We ran r2SCAN on alpha-bismuth trioxide (+1.6% biaxial (001) strain at constant perpendicular cell length) and found that its lowest optical phonon at the zone centre (negative if imaginary) is 33.48 cm⁻¹, its mean electronic relative permittivity is 5.744 and its long-wavelength refractive index (mean over directions) is 2.397. As measured, unstrained Bi2O3 (α (bismite), P21/c) has a refractive index of 2.42 (at 589 nm).

We ran HSE06 on Pd3FeZn2 (#123) (remark: doubtful: the run may have ended in a false, metastable or unconverged electronic or spin state) and found that its lowest optical phonon at the zone centre (negative if imaginary) is -154.2 cm⁻¹.

When MgZn2Cl6 (#12) is calculated with HSE06+D3(BJ), the lowest optical phonon at the zone centre (negative if imaginary) is 62.94 cm⁻¹.

When LaPtSi (#109) (under biaxial strain of -0.5% in the (001) plane) is calculated with PET-OMat-S (machine-learned potential), the lowest optical phonon at the zone centre (negative if imaginary) is 63.24 cm⁻¹.

When Sn2Pb3Se2Te3 (R3m) (-0.8% uniaxial strain along [1-100]) is calculated with MACE-MPA-0 (machine-learned potential), the lowest optical phonon at the zone centre (negative if imaginary) is 26.65 cm⁻¹.

We ran r2SCAN+D3(BJ) on As4Se5 (#11) and found that its lowest optical phonon at the zone centre (negative if imaginary) is 23.72 cm⁻¹, its mean electronic relative permittivity is 7.487 and its long-wavelength refractive index (mean over directions) is 2.736.

When Ni5Al3 (#65) (under biaxial strain of +2% in the (010) plane) is calculated with EAM (force field), the lowest optical phonon at the zone centre (negative if imaginary) is 103.7 cm⁻¹.

When Mg2Cu3Sb (R-3m) is calculated with MACE-MPA-0 (machine-learned potential), the lowest optical phonon at the zone centre (negative if imaginary) is 54.00 cm⁻¹.

We ran SevenNet-0 (machine-learned potential) on D0a MoNi3 and found that its lowest optical phonon at the zone centre (negative if imaginary) is 115.2 cm⁻¹.

When Ti6HfTa2In3 (#65) is calculated with HSE06, the lowest optical phonon at the zone centre (negative if imaginary) is -42.05 cm⁻¹.

When BaCu2O2 (#141) (pressure: 3 GPa) is calculated with PBEsol, the lowest optical phonon at the zone centre (negative if imaginary) is 38.17 cm⁻¹, the mean lattice thermal conductivity at 300 K is 2.434 W/(m K), the lattice thermal conductivity across the c axis at 300 K is 2.684 W/(m K), the lattice thermal conductivity along the c axis at 300 K is 1.932 W/(m K) and the mean lattice thermal conductivity at 300 K with a single isotope of each element is 2.441 W/(m K).

We ran HSEsol on CrIr3 (#221) and found that its lowest optical phonon at the zone centre (negative if imaginary) is 138.9 cm⁻¹.

When CaScLi2Ga2 (#164) (+4.5% biaxial (0001) strain at constant perpendicular cell length) is calculated with HSE06, the lowest optical phonon at the zone centre (negative if imaginary) is 60.44 cm⁻¹.

We ran r2SCAN on cadmium indium sulfide (#111) and found that its lowest optical phonon at the zone centre (negative if imaginary) is 60.12 cm⁻¹, its mean electronic relative permittivity is 5.381 and its long-wavelength refractive index (mean over directions) is 2.320. In the lab, CdIn2S4 (Fd-3m) shows a refractive index of 2.55. In the lab, CdIn2S4 (Fd-3m) shows an electronic permittivity of 6.5.

When ferroelectric sodium nitrite is calculated with r2SCAN, the lowest optical phonon at the zone centre (negative if imaginary) is 139.3 cm⁻¹.

When 1T-silicon ditelluride (uniaxial strain ∥ [11-20]: +2%) is calculated with optB88-vdW, the lowest optical phonon at the zone centre (negative if imaginary) is 81.50 cm⁻¹.

When AgCu8 (#139) (under biaxial strain of +2.4% in the (001) plane) is calculated with PBEsol, the lowest optical phonon at the zone centre (negative if imaginary) is 67.19 cm⁻¹.

We ran r2SCAN+rVV10 on SrBi2S4 (R-3m) and found that its lowest optical phonon at the zone centre (negative if imaginary) is 29.64 cm⁻¹.

We ran rVV10 on Sn3Ge3Se2Te4 (Cm) (at 1.5 GPa) and found that its lowest optical phonon at the zone centre (negative if imaginary) is 41.51 cm⁻¹.

We ran BLYP on PbMgC2O6 (#148) and found that its lowest optical phonon at the zone centre (negative if imaginary) is 85.53 cm⁻¹.

When Co4Ti3Al (Im-3m) (on the lattice of Co4Ti3Fe) is calculated with PET-OMat-S (machine-learned potential), the lowest optical phonon at the zone centre (negative if imaginary) is 156.7 cm⁻¹.

We ran r2SCAN+D4 on CuInSiS4 (I-4) (-1% biaxial strain in the (001) plane) and found that its lowest optical phonon at the zone centre (negative if imaginary) is 85.80 cm⁻¹, its mean electronic relative permittivity is 6.242 and its long-wavelength refractive index (mean over directions) is 2.498.

We ran PET-MAD-S 1.6 (machine-learned potential) on MgPbSn2Te4 (#10) (+4.5% biaxial (001) strain at constant perpendicular cell length) and found that its lowest optical phonon at the zone centre (negative if imaginary) is -55.51 cm⁻¹.

We ran HISS on ZnRh2In (Fm-3m) (on the lattice of LiRh2In) and found that its lowest optical phonon at the zone centre (negative if imaginary) is 189.7 cm⁻¹.

We ran SevenNet-0+D3(BJ) (machine-learned potential) on BiSbSe3 (#31) and found that its lowest optical phonon at the zone centre (negative if imaginary) is 17.61 cm⁻¹.

We ran PET-OMat-S (machine-learned potential) on magnesium tungsten oxide (#88) and found that its lowest optical phonon at the zone centre (negative if imaginary) is -64.18 cm⁻¹.

When MgPtAs (#216) is calculated with r2SCAN, the lowest optical phonon at the zone centre (negative if imaginary) is 109.3 cm⁻¹, the electron-phonon coupling constant λ is 0.856 and the electrons' mean free path at 300 K is 4.298 nm.

When Al4PAs3 (#115) is calculated with GFN1-xTB (tight binding), the lowest optical phonon at the zone centre (negative if imaginary) is 54.73 cm⁻¹.

We ran HSE06 on Sr2AuCu (Fm-3m) and found that its lowest optical phonon at the zone centre (negative if imaginary) is 48.73 cm⁻¹.

When HfNi5 (#65) is calculated with PET-OMAD-S (machine-learned potential), the lowest optical phonon at the zone centre (negative if imaginary) is 128.0 cm⁻¹.

We ran HSE06 on Ba2LaSbO6 (#225) (at the lattice parameters of Ba2HoSbO6) and found that its lowest optical phonon at the zone centre (negative if imaginary) is -144.0 cm⁻¹.

When SrCaN4 (C2) (+2% uniaxial strain along [010]) is calculated with MACE-MPA-0 (machine-learned potential), the lowest optical phonon at the zone centre (negative if imaginary) is 59.18 cm⁻¹.